At the HSE06+D3 level, C6H6In2F2O4 (P-1) (remark: doubtful) shows a hole eff. mass (directional harmonic avg.) of 4.223 m₀.

According to SCAN+rVV10, HInS (Pm) (ε_[001] = -2%, uniaxial) has a hole eff. mass (directional harmonic avg.) of 2.435 m₀.

According to HLE17, 1:2 ordered perovskite Ba3MgO9Ta2 (at 9 GPa) (remark: doubtful) has a hole eff. mass (directional harmonic avg.) of 1.473 m₀.

According to PBEsol, HfO10SnZr3 (R3m) has a hole eff. mass (directional harmonic avg.) of 0.865 m₀.

At the LDA level, P2S3 (P21/c) (remark: doubtful) shows a hole eff. mass (directional harmonic avg.) of 1.554 m₀.

According to r2SCAN, Cd7STe6 (I-4m2) (in the unit cell of Hg7STe6) has a hole eff. mass (directional harmonic avg.) of 0.226 m₀.

According to OFR2, SrGe2Te3 (P-3m1) has a hole eff. mass (directional harmonic avg.) of 0.382 m₀.

According to PBEsol, CdLaPS (R-3m) ([0001], [1-100] shear strain component = +1.8%) has a hole eff. mass (directional harmonic avg.) of 0.603 m₀, a strain energy Es of 0.756 meV/atom and a shearing stress of 0.564 GPa.

According to r2SCAN+D3(BJ), monoclinic benzene (C6H6) (at 3 GPa) (remark: doubtful) has a hole eff. mass (directional harmonic avg.) of 1.876 m₀.

At the r2SCAN level, AgAuK2Te2 (C2/m) shows a hole eff. mass (directional harmonic avg.) of 0.679 m₀.

According to r2SCAN, CdMgS2Se2Zn2 (Cm) has a hole eff. mass (directional harmonic avg.) of 0.537 m₀, a shear modulus (VRH average) of 22.49 GPa, a polycrystalline Young's modulus (Hill) of 60.09 GPa, a ν_VRH of 0.336 and a longitudinal sound velocity vl (polycrystalline) of 4.574 km s⁻¹.

According to r2SCAN, CdHgMg2Se4 (P31m) has a hole eff. mass (directional harmonic avg.) of 0.347 m₀ and an energy relative to the P3m1 ordering of 0.381 meV/atom.

According to PBEsol, AtBaLiO6Sr (F-43m) (remark: doubtful) has a hole eff. mass (directional harmonic avg.) of 1.213 m₀.

According to LMBJ, ZnPbP2 (Aem2) (remark: doubtful: the gap is so narrow that the bands may be inverted) has a hole eff. mass (directional harmonic avg.) of 0.145 m₀.

According to TASK, SbCl5 (P63/mmc) (remark: doubtful) has a hole eff. mass (directional harmonic avg.) of 5.316 m₀.

At the r2SCAN level, CuMnO2 (P-1) (biaxially strained by +2% in the (001) plane) shows a hole eff. mass (directional harmonic avg.) of 2.060 m₀, a maximum atom-resolved spin moment of 3.727 μ_B and a direction-averaged in-plane stress σip (positive for tension) of 3.932 GPa. Measurements on unstrained CuMnO2 (triclinic, magnetically ordered, P-1) find an ordered moment of 3.05 μB (powder, for Mn, earlier neutron diffraction).

At the LDA level, Pb8SSe7 (P-6m2) shows a hole eff. mass (directional harmonic avg.) of 0.231 m₀.

According to r2SCAN, O3PbZr (Pbam) (biaxially strained by +1% in the (001) plane) has a hole eff. mass (directional harmonic avg.) of 0.719 m₀, a strain energy Es of 2.064 meV/atom and a direction-averaged in-plane stress σip (positive for tension) of 2.231 GPa.

According to HSE06, BaNbO6ScSn (R3m) (remark: doubtful) has a hole eff. mass (directional harmonic avg.) of 1.099 m₀.

According to HSE06+D3, AsCl5 (P21/c) (in the unit cell of SbCl5) (remark: doubtful) has a hole eff. mass (directional harmonic avg.) of 6.609 m₀.

According to PBEsol+D3, 3R-CuInO2 ([0001], [11-20] shear strain component = +3.38%) (remark: doubtful: the gap is so narrow that the bands may be inverted) has a hole eff. mass (directional harmonic avg.) of 3.334 m₀.

According to revTPSS, F6InTl (R-3) (in the unit cell of BiTlF6) (remark: doubtful) has a hole eff. mass (directional harmonic avg.) of 1.724 m₀.

At the HSE06+D3(BJ) level, C22H12N2O2S (P-1) (remark: doubtful) shows a hole eff. mass (directional harmonic avg.) of 5.904 m₀.

According to rVV10, BiInO7Si2 (C2) (remark: doubtful) has a hole eff. mass (directional harmonic avg.) of 1.321 m₀.